First-principles data

monoclinic Hf₂ZrSn₂S₁₀ (space group Cm, no. 8), sheet, 1 layer; rVV10; theoretical min. direct gap 1.196 eV
tetragonal CdSn₃Te₄ (space group P4/mmm, no. 123), (110) face, 12.4 Å film; HSE06 (remark: doubtful); theoretical bandgap 0.3 eV [lab value: CdSn3Te4 (rock salt, Fm-3m): optical gap 0.8 eV (film, 298 K, direct, approximate, optical transmission)]
orthorhombic CuGeO3 (space group Pmma), Ga substituting for Cu, 1 in 6; r2SCAN (remark: not the ground state); theoretical largest eigenvalue gap in the neighborhood of the Fermi level 0.896 eV; theoretical gap between the highest occupied and lowest unoccupied levels 0.000 eV [lab value: undoped CuGeO3 (Pmma): optical gap 3.5 eV (roughly, at an unstated temperature, from the absorption edge)]
tetragonal RuAl₈ (space group I4/mmm, no. 139), (101) face, 14.2 Å film; PBEsol; surface energy per unit area 1.2 J/m2
tetragonal PtCoNiCuRu₄ (space group I4mm, no. 107); PBEsol; total magnetic moment per atom 0.2 Bohr magnetons per atom
rhombohedral RbSmSe₂ (space group R3̄m, no. 166); HSE12; total magnetic moment per atom 1.2 Bohr magnetons per atom
ScInS3 (space group Cc), P substituting for S (next to 2 In and 1 Sc), 1 in 18; DD-r2SCANH (remark: doubtful); theoretical largest eigenvalue gap in the neighborhood of the Fermi level 1.776 eV
trigonal InGaAl₄As₆ (space group P3m1, no. 156), neutral arsenic vacancy defect (VAs) (site 3 of 6), 48-atom cell; mBEEF (remark: doubtful: the moment doesn't fit the electron count, so bands are partly filled on this k-mesh); theoretical gap between the highest occupied and lowest unoccupied levels 0.000 eV
monoclinic Ga₂AlN₂As (space group Pm, no. 6), neutral nitrogen vacancy defect (VN) (site 2 of 4), 24-atom cell; r2SCAN; average outward displacement of the defect's nearest neighbors 0.030 Å; maximum change in position of a host atom 0.541 Å
hexagonal PtTe (space group P6₃/mmc, no. 194); PBEsol; DOS within ~0.2 eV of EF 0.563 states/eV per atom
trigonal HgZn₅Te₆ (space group P3m1, no. 156), neutral zinc-on-tellurium antisite defect (ZnTe) (site 3 of 6), 36-atom cell, from the pure elements; PET-MAD-S 1.6 (machine-learned potential); energy of formation 3.5 eV
orthorhombic InGa₃AlN₅ (space group Imm2, no. 44), neutral nitrogen vacancy defect (VN) (site 1 of 5), 50-atom cell; HSE06; theoretical largest eigenvalue gap in the neighborhood of the Fermi level 2.503 eV; theoretical gap between the highest occupied and lowest unoccupied levels 0.000 eV
tetragonal Pt₄Ni (space group I4/m, no. 87), (110) face, 12.9 Å film; BEEF-vdW (remark: doubtful); workfunction 5.5 eV
PtSiS, (100) film, about 9 Å thick, with O for the outermost S; r2SCAN; valence band maximum below the vacuum level 5.6 eV
rhombohedral Ti₂Zr₂MoC₅ (space group R3m, no. 160), lutetium atom occupying a zirconium lattice site (LuZr) (site 1 of 2), 1 in 8; r2SCAN; DOS within ~0.4 eV of EF 0.228 states/eV per atom
tetragonal YRhBC (space group P4/nmm, no. 129); optB86b-vdW; DOS within ~0.4 eV of EF 0.460 states/eV per atom